Simulation summary

At the PBEsol level, silicon (C2/m, No. 12) (+3.6% (010) biaxial strain) shows a computed E_gap of 0.56 eV. Experimentally, unstrained Si (diamond cubic, Fd-3m) has a band gap of 1.17 eV (0 K, literature experimental gap versus temperature).

At the HSE06 level, Zr₄SnSe₆Te₄ (P3m1, No. 156) shows a computed E_gap of 0.00 eV.